When hexagonal TlTmTe2 [P63/mmc] is calculated with r2SCAN+rVV10, the formation energy is -1.20 eV/atom.

We ran DFT (r2SCAN) on orthorhombic UPS [Pmma] (remark: the magnetic order is undecided) and found that its net magnetization is 0.86 μB per atom. When UPS (P4/nmm) is measured, the saturation moment per atom is 0.3433 μB (single crystal, 20 K, vibrating-sample magnetometry).

When GdNi2 [Fd-3m] is calculated with DFT (r2SCAN), the net magnetization is 2.35 μB per atom. Measurements on it find a saturation moment per atom of 2.307 μB (magnetization).

When Rb2Ni3Se4 [Fddd] (gap: G0W0, wavelength: 589, thickness: 500) is calculated with r2SCAN+rVV10 with independent particles and G0W0's gap, at long wavelengths, the zero-frequency IPA refractive index n(0) is 2.75 and the Δn(ω→0) in the IPA is 0.114.

We ran r2SCAN+rVV10 on rhombohedral SrHgO2 [R-3m] and found that its ρ is 6.70 g/cm³, its energy above the convex hull of competing phases is -131 meV atom⁻¹ and its cohesive energy (E_coh) is 3.97 eV/atom.

When tetragonal La4Ag6O4Se5 [I4/mmm] is calculated with DFT (PBE), the net magnetization is 0.00 μB per atom.

We ran r2SCAN+rVV10 on cubic Th3Pt3As4 [I-43d] and found that its net magnetization is 0.00 μB per atom.

We ran hybrid DFT (HSE06) on LiBPO4F [Cc] and found that its computed bandgap energy is 8.51 eV.